perovskite RbMnF3 (Pm-3m): theory against experiment

Shear modulus: calculated: r2SCAN+rVV10 35 GPa; DFT (PBEsol) 30.55 GPa; SevenNet-0 (machine-learned potential) 26.21 GPa; HSE06 hybrid DFT 32 GPa; LDA+U 33.5 GPa; r2SCAN meta-GGA 33.77 GPa; r2SCAN+U 34 GPa; PBE+U 33.09 GPa; PET-OMat-S (machine-learned potential) 29.18 GPa | expt.: 34.1 GPa; 34 GPa (cubic perovskite)
Curie-Weiss temperature: calculated: r2SCAN+U fit to orders -116 K; r2SCAN+U -116 K | expt.: -136 K; -118 K (cubic)
Highest zone-center phonon (calculated without LO-TO splitting): calculated: r2SCAN+U 380 cm⁻¹ | expt.: 379.3 cm⁻¹ (single crystal, infrared reflectivity at room temperature)
Lattice constant a: calculated: r2SCAN+U 4.244 Å; PBE+U 4.326 Å; DFT (PBE) 4.287 Å; B3LYP 4.285 Å; HSE06 hybrid DFT 4.258 Å; r2SCAN0 4.213 Å; DFT-LDA 4.123 Å; PBE0 4.256 Å; r2SCANh 4.221 Å; r2SCAN meta-GGA 4.225 Å; r2SCAN+D3 4.221 Å; DFT (PBEsol) 4.207 Å; RPBE 4.391 Å; HSE06+D3 4.221 Å | expt.: 4.25 Å (cubic, X-ray diffraction); 4.24 Å; 4.23 Å (295 K, approximate value); 4.24 Å (cubic perovskite, 300 K, X-ray diffraction)
Néel temperature: calculated: r2SCAN+U 76 K; r2SCAN+U fit to orders, Monte Carlo 75 K | expt.: 83 K (perovskite); 82 K (single crystal, ultrasonic attenuation); 83.1 K
Poisson's ratio: calculated: r2SCAN+U 0.29; r2SCAN meta-GGA 0.292; DFT (PBEsol) 0.307; PET-OMat-S (machine-learned potential) 0.291; SevenNet-0 (machine-learned potential) 0.282; LDA+U 0.307; PBE+U 0.28 | expt.: 0.284 (cubic perovskite, 300 K, Hill average of measured single-crystal elastic constants, ultrasonic pulse); 0.283 (perovskite (cubic), 295 K, Hill average from single-crystal constants, ultrasonic pulse)